Within r²SCAN+D3(BJ), a lutetium-on-calcium substitution in CaZnHf₂N₄ (Cmcm, no. 63) (1-in-4 replacement) is found to have a theoretical widest band gap in the vicinity of the Fermi level of 0.744 eV and a theoretical ε(lowest unoccupied) − ε(highest occupied) of 0.000 eV.

A neutral hydrogen interstitial defect in dolomite-type CaB₂SnO₆ (40 atoms per supercell) was studied in evGW0@r²SCAN, where its theoretical widest band gap in the vicinity of the Fermi level equals 2.861 eV and its theoretical ε(lowest unoccupied) − ε(highest occupied) equals 2.750 eV.

Within hybrid DFT (HSE06), a gold-on-mercury substitution (site 1 of 2) in AgHgSBr (Pmma, no. 51) (with 25% gold) is found to have a theoretical widest band gap in the vicinity of the Fermi level of 1.990 eV and a theoretical ε(lowest unoccupied) − ε(highest occupied) of 0.000 eV.

A chlorine-on-selenium substitution (next to 4 Ca) in BaCa₂MgSe₄ (Cmcm, no. 63) (1-in-16 replacement) was studied in hybrid DFT (HSE06), where its theoretical widest band gap in the vicinity of the Fermi level equals 2.826 eV and its theoretical ε(lowest unoccupied) − ε(highest occupied) equals 0.000 eV.

A tellurium-on-gallium substitution (site 1 of 2) in hexagonal Ga₂S₃ (P6₁, no. 169) (1-in-12 replacement) was studied in AK13, where its theoretical widest band gap in the vicinity of the Fermi level equals 0.967 eV and its theoretical ε(lowest unoccupied) − ε(highest occupied) equals 0.000 eV. Measurements on undoped Ga2S3 (monoclinic, Cc) find a band gap of 3.05 eV (single crystal, 300 K, thermoreflectance).

A cobalt-on-lithium substitution in K₂LiSb (Cmcm, no. 63) (1-in-8 replacement) was studied in HISS, where its theoretical widest band gap in the vicinity of the Fermi level equals 1.656 eV, its theoretical ε(lowest unoccupied) − ε(highest occupied) equals 1.656 eV, its total magnetization of the cell equals 2 μ_B and its highest spin moment of any atom equals 1.999 μ_B.

α-B (R-3m) was studied in hybrid DFT (HSE06), where its theoretical widest band gap in the vicinity of the Fermi level equals 2.044 eV and its theoretical ε(lowest unoccupied) − ε(highest occupied) equals 2.044 eV. In experiments on B (phase not stated), the band gap is 1.55 eV (298 K).

Within r²SCAN+D3(BJ)-ATM, a scandium-on-tantalum substitution in trirutile MgTa₂O₆ (1-in-8 replacement) (remark: doubtful: the moment doesn't fit the electron count, so bands are partly filled on this k-mesh) is found to have a theoretical widest band gap in the vicinity of the Fermi level of 3.533 eV and a theoretical ε(lowest unoccupied) − ε(highest occupied) of 0.000 eV. Experiment gives undoped MgTa2O6 (P42/mnm) a band gap of 4.28 eV (absorption edge in optical transmission).